DFT results

Calculations on GaBiSO6 (P312) with r2SCAN yield an energy of formation of -1.30 eV per atom.

Calculations on BiAuOSe (P4/nmm) with HSE06+D3(BJ) yield a computed smallest direct gap of 1.173 eV and a hole mass (harmonic mean over directions) of 0.280 m_e.

With PET-OMAD-S (machine-learned potential), we obtain for SnSiGe2 (C2/m) a volume of 24.7 Å³ per atom.

With PBEsol, we obtain for Zn3BeTe3S (Cm) a computed band gap of 1.55 eV.

Calculations on Ti2SiN (R-3m) with LDA yield a volume of 12.0 Å³ per atom.

Calculations on Al2Cu3Ti (P4/mmm) with PBEsol+SOC yield a net moment of 0.12 μB per atom.

Calculations on scheelite lutetium niobate (I4_1/a) ((001)-plane biaxial strain: +0.5%) with HSE06 yield a computed band gap of 5.33 eV.

With PBEsol, we obtain for hexagonal tungsten carbide (P-6m2) a density of states within about 0.4 eV of the Fermi level of 0.162 states/eV per atom.

Calculations on Pd2CuAl (I4/mmm) with GAM yield a lowest optical phonon at the zone centre (negative if imaginary) of 141.1 cm⁻¹.

Calculations on HgPdF6 (R-3) with r2SCAN+rVV10 yield an energy of formation of -1.56 eV per atom.

With PBEsol, we obtain for In2ZnCu3Hf3Mg3 (Imm2) a volume of 17.5 Å³ per atom.

Calculations on VCa2O3 (Immm) (+1.6% strain applied along the [010] axis) with r2SCAN yield a highest zone-centre vibration of the computed cell of 502.3 cm⁻¹, a largest spin moment on one atom of 2.338 μB, an energy relative to the unstrained cell of 2.462 meV/atom and a uniaxial stress, positive in tension of 3.906 GPa.

With r2SCAN, we obtain for PbHfSi2O8 (I-4m2) a volume of 11.2 Å³ per atom.

Calculations on Al3Ru4Mo (P4/mmm) with PET-OMat-S (machine-learned potential) yield a shear modulus (Hill average) of 107.5 GPa, a Young's modulus (Hill average) of 278.0 GPa, an elastic constant C11 of 366.6 GPa, an elastic constant C12 of 160.3 GPa, an elastic constant C13 of 143.5 GPa and an elastic constant C33 of 384.1 GPa.

Calculations on Ga2NAs (P3m1) ((11-20)-plane biaxial strain: +1.5%) with r2SCAN yield a lowest optical phonon at the zone centre (negative if imaginary) of 54.28 cm⁻¹.

With r2SCAN, we obtain for Ru4Sr2Si2AsP (Amm2) (-3% strain applied along the [010] axis) a lattice constant a of 5.926 Å, a lattice constant b of 5.734 Å, a lattice constant c of 10.70 Å, a density of 6.774 g/cm³, a mean distance to the nearest neighbour of 2.506 Å and a shortest distance from P to its first shell of neighbours of 2.298 Å.

With PBEsol, we obtain for Au2Cs3I (Immm) (in the unit cell of Cs3Au2Br) a lowest optical phonon at the zone centre (negative if imaginary) of 22.37 cm⁻¹.

Calculations on InAlLa2Ca4O2 (I4/mmm) with r2SCAN (remark: doubtful: the cell and its end members may not have kept one structure) yield an energy of mixing from Ca2LaAlO and Ca2LaInO in the P4/mmm structure of 0.897 meV/atom.

Calculations on CaLaZnNbO6 (P1) with r2SCAN (remark: doubtful) yield a mean electron mass of 1.65 electron masses.

With PBEsol, we obtain for Ag2NiLa3 (P4/mmm) a density of states within about 0.2 eV of the Fermi level of 1.077 states/eV per atom, a shear modulus (Hill average) of 11.22 GPa, a Young's modulus (Hill average) of 31.72 GPa, an elastic constant C11 of 74.35 GPa, an elastic constant C12 of 51.91 GPa and an elastic constant C13 of 55.38 GPa.

Calculations on full-Heusler AlFe2Nb (Fm-3m) ((110)-plane biaxial strain: -1%) with SevenNet-l3i5 (machine-learned potential) yield a volume of 12.9 Å³ per atom.

Calculations on AuCa2As (R3m) (in the unit cell of Ba2AuAs) with SCAN0 yield a computed smallest direct gap of 2.442 eV.

Calculations on Cu2MgS2Se (I-4m2) with PET-MAD-S 1.6 (machine-learned potential) yield a bulk modulus of 72 GPa.

Calculations on AlAg2Sr2 (Immm) with PBEsol yield a longitudinal speed of sound in a polycrystal of 3.606 km/s, a transverse speed of sound in a polycrystal of 1.896 km/s and an elastic Debye temperature of 212.6 K.

With HSE06, we obtain for Al2Ga2P3Sb (C2) (under an applied pressure of 1.5 GPa) a lowest optical phonon at the zone centre (negative if imaginary) of 95.12 cm⁻¹.

Calculations on Nb4AsP3 (C2) with HSE06 (remark: without LO-TO splitting) yield a top optical phonon of 406 cm⁻¹.

With PBEsol, we obtain for WC-type molybdenum phosphide ((11-20)-plane biaxial strain: -1.5%) a volume of 13.9 Å³ per atom. Measurements on unstrained MoP (P-6m2) find a volume of 14.35 Å³/atom (diffraction).

With MS-PBEl, we obtain for ZrTiMoLi (F-43m) an energy of formation of 0.12 eV per atom.

With CHGNet 0.3.0+D3(BJ) (machine-learned potential), we obtain for Na2AuCoO4 (Cm) (-0.75% biaxial strain in the (100) plane) (remark: doubtful: it relaxed to a cell whose proportions differ from the given one's by over 8%) a volume of 13.2 Å³ per atom.

With r2SCAN, we obtain for Ca3S2Te (P-3m1) ((0001)-plane biaxial strain: -0.75%) (remark: without LO-TO splitting) a top optical phonon of 299 cm⁻¹.

Calculations on Sn4GaZnCo6 (P6/mmm) (in the unit cell of Co6ZnGaGe4) with PBEsol yield a density of states within about 0.4 eV of the Fermi level of 0.846 states/eV per atom, a spin polarisation near the Fermi level of -9.53 % and a largest spin moment on one atom of 0.402 μB.

Calculations on PtPd2MnO6 (Cmmm) ((001)-plane biaxial strain: -0.75%) with WC yield a net moment of 0.44 μB per atom.